{"compound": "ZnCr2O4", "space_group": "I4_1/amd", "method": "PBEsol", "energy of formation [eV per atom]": -1.93, "expt.": "ZnCr2O4 (Fd-3m): formation enthalpy -1539 kJ/mol (third-law analysis of published high-temperature equilibria)"}
{"compound": "BiNiSe3", "space_group": "C2/m", "system": "under an applied pressure of 4.5 GPa", "method": "r2SCAN+rVV10", "calculated band gap [eV]": 0.00}